[PBEsol] brownmillerite In2Sr2O5, substitutional Hg impurity at the In site (Hg(In)) (6-fold site), 1 in 8 (remark: doubtful: the moment doesn't fit the electron count, so bands are partly filled on this k-mesh): calculated widest gap near the Fermi level = 0.349 eV, calculated gap between filled and empty levels = 0.000 eV
[DD-r2SCANH] wolframite-type TaGaO4, substitutional Ni impurity at the Ga site (Ni(Ga)), 25% Ni (remark: doubtful: the run may have ended in a false, metastable or unconverged electronic or spin state): calculated widest gap near the Fermi level = 3.651 eV, calculated gap between filled and empty levels = 0.000 eV, net spin moment of the cell = 1 μB, largest spin moment on one atom = 1.349 μB [experimental value: undoped TaGaO4 (P2/c): band gap = 4.61 eV (powder, diffuse reflectance)]
[HSE06] rock-salt RbBr [Fm-3m]: calculated widest gap near the Fermi level = 5.463 eV, calculated gap between filled and empty levels = 5.463 eV [experimental value: band gap = 7.2 eV (NaCl structure)]
[HSE06] ZnCd3Te4 [Pm], substitutional Hg impurity at the Cd site (Hg(Cd)) (site 1 of 3), 1 in 12: calculated widest gap near the Fermi level = 1.487 eV, calculated gap between filled and empty levels = 1.487 eV
[M08-HX] Al3Sc2N5 [Imm2], substitutional P impurity at the N site (P(N)) (next to 4 Al), 1 in 25: calculated widest gap near the Fermi level = 5.152 eV, calculated gap between filled and empty levels = 5.152 eV
[PBEsol] NbTaO5 [C2], neutral vacancy on the O sublattice (V(O)) (site 1 of 6), 28-atom cell: calculated widest gap near the Fermi level = 2.468 eV, calculated gap between filled and empty levels = 0.136 eV
[HSE06] ZnCu2SiSe2Te2 [C2]: calculated widest gap near the Fermi level = 1.418 eV, calculated gap between filled and empty levels = 1.418 eV
[optB88-vdW] SiO2 [P6_322]: calculated widest gap near the Fermi level = 5.372 eV, calculated gap between filled and empty levels = 5.372 eV [experimental value: SiO2 (amorphous, fused silica): band gap = 9.0 eV (298 K)]
[r2SCAN+rVV10] FeLa2LiO6 [R-3], substitutional Pd impurity at the Li site (Pd(Li)), 1 in 4 (remark: not the ground state): calculated widest gap near the Fermi level = 0.490 eV, calculated gap between filled and empty levels = 0.490 eV
[HSE06] YLi2RbCl6 [R-3], neutral Y interstitial (Y(i)), 40-atom cell: calculated widest gap near the Fermi level = 4.943 eV, calculated gap between filled and empty levels = 1.044 eV, net spin moment of the cell = 1 μB, largest spin moment on one atom = 0.228 μB
[HSE06] chalcopyrite AlCuS2: calculated widest gap near the Fermi level = 3.147 eV, calculated gap between filled and empty levels = 3.147 eV [experimental value: band gap = 3.5 eV (optical absorption and thermoreflectance)]
[HSE06] In2Ga5Sb7 [Cm], As substituting for Sb (site 3 of 7), 1 in 21: calculated widest gap near the Fermi level = 0.364 eV, calculated gap between filled and empty levels = 0.364 eV
[PBEsol] MgCu2SiS4 [Pmn21], Ga substituting for Cu, 25% Ga: calculated widest gap near the Fermi level = 1.523 eV, calculated gap between filled and empty levels = 1.523 eV [experimental value: undoped MgCu2SiS4 (Pmn21): optical gap = 3.2 eV (at an unstated temperature, by diffuse reflectance)]
[HSE06] Cs2Sr2AsBi [P4mm]: calculated widest gap near the Fermi level = 1.445 eV, calculated gap between filled and empty levels = 1.445 eV
[r2SCAN+D3(BJ)-ATM] Al2In3N5 [R-3m], neutral vacancy on the In sublattice (V(In)) (site 1 of 2), 40-atom cell: calculated widest gap near the Fermi level = 1.391 eV, calculated gap between filled and empty levels = 0.000 eV [experimental value: Al0.40In0.60N (alloy, P63mc): optical gap = 2.3 eV (film, 298 K, apparent gap, high residual carrier concentration, optical transmittance)]
[HSE06] TlSr2SbO6 [R-3], neutral vacancy on the Sr sublattice (V(Sr)), 30-atom cell: calculated widest gap near the Fermi level = 1.142 eV, calculated gap between filled and empty levels = 0.000 eV, net spin moment of the cell = 2 μB, largest spin moment on one atom = 0.339 μB